DFT results

## LiOH in P4/nmm
r2SCAN meta-GGA results
DOS effective mass of electrons mde: 0.68 m_0
smallest principal value of the conduction-band effective mass tensor: 0.68 m_0
largest principal value of the conduction-band effective mass tensor: 0.70 m_0
energy separation to the next conduction band at the CBM: 2.44 eV
density of states effective mass of holes mdh: 5.50 m_0
smallest principal effective mass of holes: 3.20 m_0

## ordered Mg₀.₅Zn₀.₅O in R3̄m
r2SCAN meta-GGA results
DOS effective mass of electrons mde: 0.301 m_0
smallest principal value of the conduction-band effective mass tensor: 0.30 m_0
largest principal value of the conduction-band effective mass tensor: 0.31 m_0
energy separation to the next conduction band at the CBM: 4.03 eV
density of states effective mass of holes mdh: 4.049 m_0
smallest principal effective mass of holes: 2.005 m_0

## LiBiO₂ in Pmn2₁
r2SCAN meta-GGA results
DOS effective mass of electrons mde: 0.78 m_0
smallest principal value of the conduction-band effective mass tensor: 0.20 m_0
largest principal value of the conduction-band effective mass tensor: 2.11 m_0
energy separation to the next conduction band at the CBM: 0.17 eV
density of states effective mass of holes mdh: 2.93 m_0
smallest principal effective mass of holes: 0.36 m_0

## FeAuSe₂ in I4̄2d
r2SCAN meta-GGA results
DOS effective mass of electrons mde: 1.80 m_0
smallest principal value of the conduction-band effective mass tensor: 0.95 m_0
largest principal value of the conduction-band effective mass tensor: 5.37 m_0
energy separation to the next conduction band at the CBM: 0.64 eV
density of states effective mass of holes mdh: 1.66 m_0
smallest principal effective mass of holes: 0.61 m_0

## CdGa₂Se₄ in R3̄m
r2SCAN+D4 results
DOS effective mass of electrons mde: 0.13 m_0
minimum energy separation to the next conduction band for states near the CBM: 0.76 eV
smallest principal value of the conduction-band effective mass tensor: 0.12 m_0
largest principal value of the conduction-band effective mass tensor: 0.19 m_0
energy separation to the next conduction band at the CBM: 0.88 eV
density of states effective mass of holes mdh: 7.95 m_0
expt.: CdGa2Se4 (I-4): electron mass 0.14 m_e (single crystal, 13 K, analysis of measured exciton spectra)

## Ag2ZnSiO4 in Pc
r2SCAN meta-GGA results
DOS effective mass of electrons mde: 0.35 m_0
smallest principal value of the conduction-band effective mass tensor: 0.31 m_0
largest principal value of the conduction-band effective mass tensor: 0.42 m_0
energy separation to the next conduction band at the CBM: 3.45 eV
density of states effective mass of holes mdh: 12.74 m_0
smallest principal effective mass of holes: 2.35 m_0

## InGeTe₃ in R3̄
r2SCAN+rVV10 results
DOS effective mass of electrons mde: 0.25 m_0
smallest principal value of the conduction-band effective mass tensor: 0.18 m_0
largest principal value of the conduction-band effective mass tensor: 0.31 m_0
energy separation to the next conduction band at the CBM: 0.46 eV
density of states effective mass of holes mdh: 2.82 m_0
smallest principal effective mass of holes: 0.41 m_0

## AlS in P63/mmc
r2SCAN+rVV10 results
DOS effective mass of electrons mde: 1.22 m_0
smallest principal value of the conduction-band effective mass tensor: 0.51 m_0
largest principal value of the conduction-band effective mass tensor: 0.62 m_0
energy separation to the next conduction band at the CBM: 0.46 eV
density of states effective mass of holes mdh: 3.16 m_0
smallest principal effective mass of holes: 0.28 m_0

## LiSiON in Pca2₁
r2SCAN meta-GGA results
DOS effective mass of electrons mde: 0.51 m_0
smallest principal value of the conduction-band effective mass tensor: 0.48 m_0
largest principal value of the conduction-band effective mass tensor: 0.55 m_0
energy separation to the next conduction band at the CBM: 1.15 eV
density of states effective mass of holes mdh: 4.55 m_0
smallest principal effective mass of holes: 1.88 m_0

## scheelite-type PbMoO₄
r2SCAN meta-GGA results
DOS effective mass of electrons mde: 4.66 m_0
smallest principal value of the conduction-band effective mass tensor: 0.80 m_0
largest principal value of the conduction-band effective mass tensor: 18.15 m_0
energy separation to the next conduction band at the CBM: 0.63 eV
density of states effective mass of holes mdh: 4.59 m_0
smallest principal effective mass of holes: 1.22 m_0

## LiGaBr₄ in P2₁/c
r2SCAN+rVV10 results
DOS effective mass of electrons mde: 0.60 m_0
smallest principal value of the conduction-band effective mass tensor: 0.43 m_0
largest principal value of the conduction-band effective mass tensor: 0.79 m_0
energy separation to the next conduction band at the CBM: 0.36 eV
density of states effective mass of holes mdh: 7.47 m_0
smallest principal effective mass of holes: 2.46 m_0

## AuCl in I4₁/amd
r2SCAN meta-GGA results
DOS effective mass of electrons mde: 0.20 m_0
smallest principal value of the conduction-band effective mass tensor: 0.19 m_0
largest principal value of the conduction-band effective mass tensor: 0.21 m_0
energy separation to the next conduction band at the CBM: 0.27 eV
density of states effective mass of holes mdh: 0.88 m_0
smallest principal effective mass of holes: 0.23 m_0

## Ag₂MnCl₄ in Cmmm
r2SCAN+U+rVV10 results
DOS effective mass of electrons mde: 0.33 m_0
minimum energy separation to the next conduction band for states near the CBM: 1.14 eV
smallest principal value of the conduction-band effective mass tensor: 0.33 m_0
largest principal value of the conduction-band effective mass tensor: 0.34 m_0
energy separation to the next conduction band at the CBM: 1.24 eV
density of states effective mass of holes mdh: 2.74 m_0

## Li3BiS3 in P21/m
r2SCAN+rVV10 results
DOS effective mass of electrons mde: 0.82 m_0
smallest principal value of the conduction-band effective mass tensor: 0.16 m_0
energy separation to the next conduction band at the CBM: 0.17 eV
density of states effective mass of holes mdh: 0.65 m_0
smallest principal effective mass of holes: 0.18 m_0
effective hole mass mh* along the direction of largest mass: 17.44 m_0

## RhTe6Cl3 in R-3c
r2SCAN+rVV10 results
DOS effective mass of electrons mde: 2.91 m_0
smallest principal value of the conduction-band effective mass tensor: 0.58 m_0
largest principal value of the conduction-band effective mass tensor: 1.43 m_0
energy separation to the next conduction band at the CBM: 0.12 eV
density of states effective mass of holes mdh: 1.09 m_0
smallest principal effective mass of holes: 0.56 m_0

## AgAuCl₄ in C2/c
r2SCAN meta-GGA results
DOS effective mass of electrons mde: 1.54 m_0
lightest-direction me* (r2SCAN): 0.69 m_0
largest principal value of the conduction-band effective mass tensor: 4.25 m_0
energy separation to the next conduction band at the CBM: 0.47 eV
density of states effective mass of holes mdh: 1.82 m_0
smallest principal effective mass of holes: 1.20 m_0

## CaSnN₂ in P6₃/mmc
r2SCAN meta-GGA results
DOS effective mass of electrons mde: 0.21 m_0
smallest principal value of the conduction-band effective mass tensor: 0.21 m_0
largest principal value of the conduction-band effective mass tensor: 0.22 m_0
energy separation to the next conduction band at the CBM: 0.84 eV
density of states effective mass of holes mdh: 1.50 m_0
smallest principal effective mass of holes: 0.33 m_0

## Tl₂CaSe₂ in R3̄m
r2SCAN+rVV10 results
DOS effective mass of electrons mde: 2.73 m_0
smallest principal value of the conduction-band effective mass tensor: 0.98 m_0
largest principal value of the conduction-band effective mass tensor: 1.03 m_0
energy separation to the next conduction band at the CBM: 0.62 eV
density of states effective mass of holes mdh: 0.32 m_0
smallest principal effective mass of holes: 0.18 m_0

## Cs₂PbSnBr₆ in Fm3̄m
r2SCAN+rVV10 results
DOS effective mass of electrons mde: 0.79 m_0
smallest principal value of the conduction-band effective mass tensor: 0.25 m_0
largest principal value of the conduction-band effective mass tensor: 0.25 m_0
energy separation to the next conduction band at the CBM: 0.00 eV
density of states effective mass of holes mdh: 0.11 m_0
smallest principal effective mass of holes: 0.12 m_0

## YScS3 in Cmcm
r2SCAN+rVV10 results
DOS effective mass of electrons mde: 0.63 m_0
smallest principal value of the conduction-band effective mass tensor: 0.41 m_0
largest principal value of the conduction-band effective mass tensor: 0.79 m_0
energy separation to the next conduction band at the CBM: 0.86 eV
density of states effective mass of holes mdh: 0.72 m_0
smallest principal effective mass of holes: 0.34 m_0

## orthorhombic ZnGeN₂
r2SCAN meta-GGA results
DOS effective mass of electrons mde: 0.20 m_0
smallest principal value of the conduction-band effective mass tensor: 0.19 m_0
largest principal value of the conduction-band effective mass tensor: 0.22 m_0
energy separation to the next conduction band at the CBM: 2.53 eV
density of states effective mass of holes mdh: 1.70 m_0
smallest principal effective mass of holes: 0.77 m_0

## GaHfS₄Cl in Pmmn
r2SCAN+rVV10 results
DOS effective mass of electrons mde: 1.14 m_0
smallest principal value of the conduction-band effective mass tensor: 0.22 m_0
energy separation to the next conduction band at the CBM: 0.22 eV
density of states effective mass of holes mdh: 2.12 m_0
smallest principal effective mass of holes: 0.30 m_0
energy separation between the highest and second-highest valence bands at the VBM k-point: 0.27 eV

## K₃Ag₃Bi₂ in R3̄m
r2SCAN+rVV10 results
DOS effective mass of electrons mde: 0.49 m_0
smallest principal value of the conduction-band effective mass tensor: 0.17 m_0
largest principal value of the conduction-band effective mass tensor: 5.22 m_0
energy separation to the next conduction band at the CBM: 1.08 eV
density of states effective mass of holes mdh: 4.41 m_0
smallest principal effective mass of holes: 0.49 m_0

## ordered Na₀.₅Li₀.₅BaBi in P6̄m2
r2SCAN+rVV10 results
DOS effective mass of electrons mde: 0.95 m_0
smallest principal value of the conduction-band effective mass tensor: 0.28 m_0
largest principal value of the conduction-band effective mass tensor: 0.61 m_0
energy separation to the next conduction band at the CBM: 1.06 eV
density of states effective mass of holes mdh: 0.26 m_0
smallest principal effective mass of holes: 0.09 m_0

## In₂S₃ in R3m
r2SCAN meta-GGA results
DOS effective mass of electrons mde: 0.18 m_0
smallest principal value of the conduction-band effective mass tensor: 0.19 m_0
largest principal value of the conduction-band effective mass tensor: 0.19 m_0
energy separation to the next conduction band at the CBM: 2.05 eV
r2SCAN DOS effective mass of holes: 8.11 m_0
smallest principal effective mass of holes: 1.71 m_0

## In6Te2Se7 in Cm
r2SCAN+rVV10 results
DOS effective mass of electrons mde: 0.122 m_0
smallest principal value of the conduction-band effective mass tensor: 0.124 m_0
largest principal value of the conduction-band effective mass tensor: 0.136 m_0
energy separation to the next conduction band at the CBM: 1.32 eV
density of states effective mass of holes mdh: 5.73 m_0
smallest principal effective mass of holes: 0.969 m_0

## Ac₃InO₆ in R3̄
r2SCAN meta-GGA results
DOS effective mass of electrons mde: 0.38 m_0
smallest principal value of the conduction-band effective mass tensor: 0.38 m_0
largest principal value of the conduction-band effective mass tensor: 0.42 m_0
energy separation to the next conduction band at the CBM: 1.94 eV
density of states effective mass of holes mdh: 10.00 m_0
smallest principal effective mass of holes: 3.19 m_0

## InSbSe in P3m1
r2SCAN+rVV10 results
DOS effective mass of electrons mde: 0.07 m_0
smallest principal value of the conduction-band effective mass tensor: 0.03 m_0
largest principal value of the conduction-band effective mass tensor: 0.13 m_0
energy separation to the next conduction band at the CBM: 1.42 eV
density of states effective mass of holes mdh: 0.51 m_0
smallest principal effective mass of holes: 0.05 m_0

## CaY₂O₃Te in P4₂/mnm
r2SCAN meta-GGA results
DOS effective mass of electrons mde: 6.24 m_0
smallest principal value of the conduction-band effective mass tensor: 1.84 m_0
largest principal value of the conduction-band effective mass tensor: 2.40 m_0
energy separation to the next conduction band at the CBM: 0.04 eV
density of states effective mass of holes mdh: 4.09 m_0
smallest principal effective mass of holes: 0.16 m_0

## MgIn₂Se₄ in Imma
r2SCAN+rVV10 results
DOS effective mass of electrons mde: 0.08 m_0
smallest principal value of the conduction-band effective mass tensor: 0.08 m_0
largest principal value of the conduction-band effective mass tensor: 0.10 m_0
energy separation to the next conduction band at the CBM: 0.57 eV
density of states effective mass of holes mdh: 7.00 m_0
smallest principal effective mass of holes: 0.96 m_0

## Cs₂P₃ in Fmmm
r2SCAN meta-GGA results
DOS effective mass of electrons mde: 0.844 m_0
smallest principal value of the conduction-band effective mass tensor: 0.37 m_0
largest principal value of the conduction-band effective mass tensor: 2.02 m_0
energy separation to the next conduction band at the CBM: 0.54 eV
density of states effective mass of holes mdh: 1.066 m_0
smallest principal effective mass of holes: 0.62 m_0

## rutile SnO2 in P42/mnm
r2SCAN meta-GGA results
DOS effective mass of electrons mde: 0.22 m_0
smallest principal value of the conduction-band effective mass tensor: 0.20 m_0
largest principal value of the conduction-band effective mass tensor: 0.24 m_0
energy separation to the next conduction band at the CBM: 5.00 eV
density of states effective mass of holes mdh: 1.52 m_0
smallest principal effective mass of holes: 1.45 m_0
expt.: electron mass 0.3 m_e (density-of-states)